* ZnSnAs2 [P-42c, no. 112]: r²SCAN+rVV10 total magnetic moment per atom 0.00 μ_B/atom
* MgV2Co3Sb3 [Imm2, no. 44]: Meep, on r²SCAN with the gap of HSE06 wire-grid polarizer extinction ratio at 365 nm 44.5 dB, WGP transmission T (λ = 365 nm) 62 %
* Cs4Te2Se3S [Pm, no. 6], (10-1) face: r²SCAN+rVV10 surface formation energy 0.26 J m-2
* YB2C2 [I4/mcm, no. 140]: r²SCAN theoretical density 4.38 g/cc, energy above the convex hull of competing phases 7 meV/atom, cohesive energy (E_coh) 6.86 eV/atom, DOS at E_F 0.19 per eV per atom
* Na2LiCa3Mg3Sb2AsTe3 [P31m, no. 157]: r²SCAN modulus of rigidity 24 GPa, elastic modulus 59 GPa
* Sn2SiS4 [P21/c, no. 14]: r²SCAN+rVV10 calculated smallest direct gap 2.13 eV [experiment: band gap = 2.0 eV (monoclinic)]
* WNiB2 [Pnma, no. 62], (001) face, no spin: r²SCAN electron work function 5.05 eV
* Rb2HgZn2GeTe6 [C2/c, no. 15], temperature: 300: Boltzmann equation in PET-MAD, on a structure that the potential relaxed and DFT didn't wave-like tunneling fraction of κ_L at 300 K from the Boltzmann transport equation with a machine learning potential 43.32 %, proportion of heat-carrying phonon scattering due to 4-phonon interactions at 300 K (Peierls-Boltzmann equation, machine-learning force field) 14.1 %, κ-weighted median phonon MFP (MLIP, BTE, 300 K) 12.5 nm, κ_L along a at 300 K (MLIP, BTE) 0.40 W m⁻¹ K⁻¹, MLIP-BTE κ_l ∥ b at 300 K 0.32 W m⁻¹ K⁻¹, κ_L along c at 300 K (MLIP-BTE) 0.22 W m⁻¹ K⁻¹
* Be2Si5N8 [P21/m, no. 11], (100) face: r²SCAN surface formation energy 1.29 J m-2
* HfZrSe2S4 [Pm]: r²SCAN+rVV10 theoretical density 5.33 g/cc, energy above the convex hull of competing phases 14 meV/atom, cohesive energy (E_coh) 5.16 eV/atom
* AlTi(BO3)2 [P2/c]: r²SCAN+U, Reuss's bound at 300 K Reuss bound on the bulk modulus at T = 300 K calculated with r²SCAN+U 192.7 GPa
* InSb2S4Cl [C2/m, no. 12]: r²SCAN+rVV10 formation enthalpy -0.56 eV/atom
* LuScPdB3C3Bi [R3, no. 146]: r²SCAN volume 14.4 Å³ per atom
* ZrCl2 [P63/mmc]: r²SCAN+D4 total magnetic moment per atom 0.00 μ_B/atom
* Pt2WO4 [C2/c, no. 15]: r²SCAN total magnetic moment per atom 0.00 μ_B/atom
* wurtzite GaAs: HSE calculated smallest direct gap 1.44 eV [experiment: GaAs (F-43m): band gap = 1.43 eV (bulk)]
* AgGaSi2As4 [I-4, no. 82]: MPB, on r²SCAN with the gap of HSE06 smallest distance between the centers of two waveguides for 1550 nm light 881 nm
* kotulskite (PdTe): r²SCAN volume 21.7 Å³ per atom [experiment: volume = 21.17 Å³/atom (diffraction)]
* Ge2WO6 [Cc, no. 9]: r²SCANh total magnetic moment per atom 0.00 μ_B/atom
* Si8H3Br3 [P63]: r²SCAN bulk elastic modulus 27 GPa
* TaAlSi [Fdd2, no. 43]: r²SCAN modulus of rigidity 104 GPa, elastic modulus 260 GPa
* KNaMg2H2F4 [Cmmm]: r²SCAN+rVV10 bulk elastic modulus 59 GPa
* clinopyroxene CaMgSi2O6: r²SCAN total magnetic moment per atom 0.00 μ_B/atom
* OsBe [P-6m2], (10-13) surface: r²SCAN surface formation energy 2.79 J m-2